PBE predicts that orthorhombic ZnSiN2 (Pna21) (+1.5% uniaxial strain along [010]) has a calculated minimum direct band gap of 3.407 eV. PBE predicts that Pb4SSe2Te (R3m) has a calculated minimum direct band gap of 0.562 eV. HSEsol gives monoclinic Li<sub>4</sub>GeSiSe<sub>6</sub> (Cm) a calculated minimum direct band gap of 2.681 eV. mBJ gives Y3AlN4 (P-43m) a calculated minimum direct band gap of 1.910 eV. PBE+D3(BJ) predicts that Bi2Sb2SeTe5 (R3m) (-0.75% biaxial strain in the (0001) plane) (remark: doubtful: the gap is so narrow that the bands may be crossed or inverted) has a calculated minimum direct band gap of 0.086 eV. GLLB-SC predicts that a sheet of Sb2OTe2 has a calculated minimum direct band gap of 1.950 eV. r2SCAN predicts that TlSe-type thallium indium sulfide has a calculated minimum direct band gap of 1.244 eV. In experiments on TlInS2 (monoclinic layered, C2/c), the smallest direct gap is 2.28 eV (300 K, optical measurements). PBE predicts that Ga3Al3NP5 (Cm) (remark: doubtful: the gap is so narrow that the bands may be crossed or inverted) has a calculated minimum direct band gap of 0.099 eV.